BiS2 (Cmc21) by r2SCAN+rVV10 => incompressibility 39 GPa [lab value: BiS2 (monoclinic high-pressure phase, C2/m): bulk modulus = 35.5 GPa (powder XRD in diamond anvil cell)]
Cu3ZnSi4O12 (Pmn21) by r2SCAN+U => incompressibility 39 GPa
FeRhPd6 (Fm-3m) by r2SCAN => incompressibility 194 GPa
tetragonal Li₂InAlTe₄ (I4̄) by r2SCAN+rVV10 => incompressibility 30 GPa
orthorhombic NaNi₃O₆ (Cmcm) by r2SCAN+U+rVV10 => incompressibility 79 GPa
monoclinic Ba₅YO₆ (C2/m) by r2SCAN => incompressibility 82 GPa
Y12Cu11WO28 (P1) by r2SCAN+U => incompressibility 124 GPa
LiReO4 (F-43m) by r2SCAN => incompressibility 23 GPa